- CoFe3 [P4/mmm, #123], (001) plane strained biaxially by -0.75%: MACE-MPA-0 (machine-learned potential) energy relative to the unstrained structure 1.263 meV per atom, average in-plane stress (tensile positive) -2.271 GPa
- AlGa3P6Sb2 [P1, #1]: PET-OMat-S (machine-learned potential) Hill shear modulus 33.38 GPa, E_VRH 83.50 GPa, Poisson's ratio (Hill) 0.251, longitudinal sound speed in the polycrystalline material 4.924 km s⁻¹, polycrystalline shear wave velocity 2.839 km s⁻¹, Debye temperature derived from elastic moduli 333.7 K
- pyrochlore Mn2O7Y2, (001) plane strained biaxially by +1.5%: PBE+U highest spin magnetic moment among all atomic sites 3.180 Bohr magnetons
- MnSiY [P4/nmm, #129]: PBE magnetization M 0.6 μ_B/atom
- C4Ge3Sn7 [R3m, #160], at 3 GPa: PBEsol electronic density of states near the Fermi level (within about 0.4 eV) 0.314 states/eV per atom
- As3In5P2 [Imm2, #44]: r2SCAN computed band gap 0.4 eV; vs lab value: As3In5P2 (alloy, F-43m): band gap = 0.79 eV (film, 77 K, photoluminescence)
- FeLa2LiO6 [R-3, #148], (0001) plane strained biaxially by +2.4%: r2SCAN harmonic mean of the directional hole effective masses 1.242 m_e, highest spin magnetic moment among all atomic sites 2.574 Bohr magnetons, energy relative to the unstrained structure 8.603 meV per atom, average in-plane stress (tensile positive) 5.299 GPa
- CdZnTe2 [P3m1]: mBJ computed band gap 1.8 eV
- CaO8Sc2Si2 [P-3c1, #165], (0001) plane strained biaxially by -2.4%, remaining dimensions unchanged: HSE06 computed smallest direct gap 6.477 eV
- rhombohedral Sb [R-3m, #166], (0001) plane strained biaxially by -1%: PBEsol cell volume per atom 30 Å^3/atom; vs lab value: unstrained Sb (R-3m): volume = 30.20 Å³/atom (diffraction)
- simple cubic Bi: rVV10 bulk modulus B0 48 GPa; vs lab value: Bi (R-3m): bulk modulus = 32 GPa (298 K)
- AlRu2W [Fm-3m, #225]: PBE bulk modulus B0 258 GPa
- CrMoN4W2 [P3m1, #156]: r2SCAN ΔHf -0.4 eV atom⁻¹
- C4Si3Zr [R3m, #160]: GFN1-xTB (tight binding) (remark: without LO-TO splitting) highest phonon wavenumber at q = 0 (without LO–TO splitting) 824 cm⁻¹
- GeN2Zn [R3m, #160], in the ZnSiN2 lattice: PBE+D3(BJ) (remark: without LO-TO splitting) highest phonon wavenumber at q = 0 (without LO–TO splitting) 851 cm⁻¹; vs lab value: unstrained GeN2Zn (Pna21): highest zone-centre phonon = 785.9 cm⁻¹ (single crystal, polarized micro-Raman)
- Ta2Se8I [I422], +1.6% biaxial strain in the (001) plane: PBEsol cell volume per atom 27 Å^3/atom